First-principles data

r²SCAN gives Sb2Te3 (space group I41md) (on the lattice of In2Te3) a theoretical smallest direct gap of 0.483 eV.
PBEsol gives Si5Ge4Sn (space group Imm2) (+2.4% uniaxial strain along [001]) a strain-induced change in total energy of 3.849 meV/atom and a uniaxial stress (tension positive) of 2.407 GPa.
LDA predicts that MoC (space group P63/mmc) (remark: doubtful: it includes the strain energy of another functional's geometry) has an E − E(WC-type) of 247.9 meV/atom.
r²SCAN gives KAlSe<sub>2</sub>O<sub>8</sub> (space group P-3m1, No. 164) (external pressure of 8 GPa) (remark: doubtful) a hole eff. mass (directional harmonic avg.) of 2.661 m_0.
M05-2X predicts that SiSn (space group I-4, No. 82) (+1.6% biaxial (001) strain at constant perpendicular cell length) has a theoretical smallest direct gap of 2.983 eV.
HSE06 gives GeGaF<sub>5</sub> (space group C2/c, No. 15) (keeping the SnGaF<sub>5</sub> lattice) an E<sub>onset</sub> (α = 10 μm⁻¹) of 5.829 eV, an optical reflectivity at a wavelength of 589 nm of 5.452 %, a refractive index at a wavelength of 589 nm of 1.609, a k at 589 nm of 0.000, a refractive index at a wavelength of 193 nm of 2.174 and a k at 193 nm of 0.783.
optB88-vdW predicts that Ba<sub>2</sub>PtCu (space group R3m, No. 160) (-2.25% (0001) biaxial strain) has a volume of 35.6 Å³ per atom.
PBEsol gives BeCd<sub>3</sub>S<sub>4</sub> (space group I-42m, No. 121) (-1% [110] uniaxial strain) a theoretical smallest direct gap of 1.599 eV.
MACE-MPA-0 (machine-learned potential) predicts that Na<sub>4</sub>Li<sub>4</sub>HfTiO<sub>8</sub> (space group P-1, No. 2) has a volume of 11.9 Å³ per atom.
r2SCAN+SOC gives Ti<sub>2</sub>GaAl<sub>3</sub> (space group R-3m, No. 166) a formation energy per atom of -0.41 eV per atom.
SevenNet-l3i5 (machine-learned potential) gives CdZn2Se2Te (space group P3m1) (remark: without LO-TO splitting) a highest-frequency Γ mode without LO–TO splitting of 207 cm⁻¹.
GW (G0W0@r2SCAN) gives C20H14N4 (space group P-1) (at 1.5 GPa) a theoretical band gap of 3.56 eV.
HSE06 gives AlGaN<sub>2</sub> (space group P3m1, No. 156) (-1.2% [11-20] uniaxial strain) an electron band mass of 0.26 m_0.
PBEsol gives EuNiSi3 (space group I4mm) (on the lattice of EuNiGe3) (remark: doubtful: the average over energy may be far from the value at the Fermi level itself, and can even change the other way) a DOS near E<sub>F</sub> (about ±0.2 eV) of 0.691 states/eV per atom and a spin polarisation near the Fermi level of 53.38 %.
In experiments on BaVS3 (hexagonal, P63/mmc) at ambient pressure, the density is 4.28 g/cm³ (X-ray diffraction). PBEsol gives barium vanadium trisulfide (space group Pm-3m, No. 221) (external pressure of 4 GPa) a unit cell dimension a of 4.607 angstrom, a mass per unit volume of 4.831 g cm⁻³, a mean nearest-neighbour (NN) spacing of 2.494 angstrom, a shortest center-to-vertex distance in the V coordination polyhedron of 2.303 angstrom, a longest V–X distance (X = first-shell neighbor) of 2.303 angstrom and a change in cell volume of -4.082 %.
When C5H5BO4 (P21/c) is measured, the volume is 9.85 Å³/atom (100 K, diffraction). HSE06+D3(BJ) predicts that C<sub>5</sub>H<sub>5</sub>BO<sub>4</sub> (space group P2<sub>1</sub>/c, No. 14) has a volume of 9.9 Å³ per atom.
GW (G0W0@HSE06) predicts that Sn<sub>2</sub>SeTe (space group Pmn2<sub>1</sub>, No. 31) (+2.4% axial strain along [100] at fixed cross-section) has a theoretical band gap of 1.07 eV.
HSE06 gives BaCuSeF (space group P4/nmm) a formation energy per atom of -2.25 eV per atom.
PBEsol predicts that Cs2UBr6 (space group Fm-3m) has a net magnetic moment μ of 0.22 μ_B/atom.
r²SCAN gives In<sub>6</sub>N<sub>2</sub>P<sub>3</sub>As (space group P3m1, No. 156) a formation energy per atom of -0.11 eV per atom.
HSE06 predicts that FeIrNi6 (space group P4/mmm) has a theoretical band gap of 0.00 eV.
SCAN+rVV10 predicts that Hg2Mg3S4Se (space group R3m) (+4.5% shear strain between [11-20] and [0001]) has a hole eff. mass (directional harmonic avg.) of 0.323 m_0.
HSE06 gives CaSbAsO<sub>6</sub> (space group P312, No. 149) a volume of 12.5 Å³ per atom.
PBEsol gives AmOCl (space group P4/nmm) (+0.75% uniaxial strain along [110]) a largest on-site spin moment of 5.337 μB, a strain-induced change in total energy of 0.153 meV/atom and a uniaxial stress (tension positive) of 0.743 GPa.
PBEsol gives CaIn<sub>2</sub>Bi<sub>2</sub> (space group P6<sub>3</sub>/mmc, No. 194) a formation energy per atom of -0.30 eV per atom.
r²SCAN predicts that indium monoantimonide (space group Cmcm, No. 63) (-0.5% (010) biaxial strain) has a longest Sb–X distance (X = first-shell neighbor) of 4.018 angstrom and a strain along the (010) plane normal of 0.282 %.
PET-OMat-S (machine-learned potential) predicts that NbVBr6 (space group Fm-3m) (at 3 GPa) has a volume of 32.5 Å³ per atom.
RPA@r2SCAN predicts that V<sub>6</sub>WFe (space group P4/mmm, No. 123) has a formation energy per atom of -0.07 eV per atom.
WC gives Mn<sub>2</sub>AlGa (space group P4/mmm, No. 123) a DOS near E<sub>F</sub> (about ±0.2 eV) of 0.533 states/eV per atom, a mean Fermi speed of 4.805 10⁵ m/s, a spin polarisation near the Fermi level of -31.02 % and a largest on-site spin moment of 2.502 μB.
evGW0@r2SCAN predicts that Ag<sub>2</sub>InGaS<sub>4</sub> (space group I-42m, No. 121) has a theoretical smallest direct gap of 1.566 eV.
LDA gives FeCo4Pt (space group F-43m) a DOS near E<sub>F</sub> (about ±0.2 eV) of 1.416 states/eV per atom, a spin polarisation near the Fermi level of -76.29 % and a largest on-site spin moment of 2.725 μB.
r²SCAN gives LaOsAl<sub>4</sub> (space group Pmma, No. 51) a mass per unit volume of 6.237 g cm⁻³, a mean nearest-neighbour (NN) spacing of 2.625 angstrom, a unit cell dimension a of 7.814 angstrom, a b of 4.196 angstrom, a c of 7.099 angstrom and a mean Os-site bond distance (CN = 8) of 2.576 angstrom.